BaOsF6 (R-3): theory against experiment

Lattice constant c
- calculated, r²SCAN: 7.174 Å
- calculated, GGA-PBEsol: 7.202 Å
- measured: 7.266 Å (single crystal, 100 K, single-crystal X-ray diffraction)

Lattice constant a
- calculated, r²SCAN: 7.443 Å
- calculated, GGA-PBEsol: 7.428 Å
- measured: 7.329 Å (single crystal, 100 K, single-crystal X-ray diffraction)